DFT results

monoclinic Li2ScMnSe4 (P2/m)
functional: HSE06
computed band gap: 0.0 eV

trigonal In2PAs (P3m1), keeping the In2PSb lattice
functional: HSE06
computed band gap: 0.2 eV

rhombohedral MgZnSe2 (R-3m)
functional: r²SCANh
computed band gap: 1.4 eV

orthorhombic LuCoC2 (Amm2)
functional: PBEsol+DMFT
computed band gap: 0.0 eV
experiment: band gap 0 eV (a metal, no gap)